{"formula": "silver thioarsenate (Ag3AsS4)", "sg": "I-42m", "case": "(100) slab, 8.4 Å film", "xc": "HSE06", "calculated lowest direct band-gap energy E_dir [eV]": 2.067}
{"formula": "SiBiTe3", "sg": "R-3", "case": "two-dimensional crystal, 2 layers", "xc": "r2SCAN", "calculated lowest direct band-gap energy E_dir [eV]": 1.567, "lab value": "bulk SiBiTe3 (R-3): band gap = 0.25 eV (infrared absorption edge)"}
{"formula": "Ba4SbTe2Br", "sg": "I4/mmm", "xc": "SCAN", "calculated lowest direct band-gap energy E_dir [eV]": 0.937}
{"formula": "CdInAsS (11-20)", "sg": "R3m", "case": "12.7 Å film", "xc": "PBEsol", "calculated lowest direct band-gap energy E_dir [eV]": 0.968}
{"formula": "GaAl2N3", "case": "(010) slab, about 14 Å thick ({110} on the underlying cubic axes), with Sc for the outermost Al", "xc": "HSE06", "calculated lowest direct band-gap energy E_dir [eV]": 3.226}
{"formula": "magnesium sulfide (MgS)", "sg": "P42/mnm", "case": "(001) slab, 10.2 Å film", "xc": "HSE06", "calculated lowest direct band-gap energy E_dir [eV]": 4.209}
{"formula": "ZrSSe", "sg": "P2/m", "case": "two-dimensional crystal, 4 layers", "xc": "HISS", "calculated lowest direct band-gap energy E_dir [eV]": 1.683, "hole conductivity effective mass (directional harmonic mean) [m₀]": 0.230}
{"formula": "CuGeAsS (11-20)", "sg": "R3m", "case": "9.6 Å film", "xc": "HSE06", "calculated lowest direct band-gap energy E_dir [eV]": 1.026}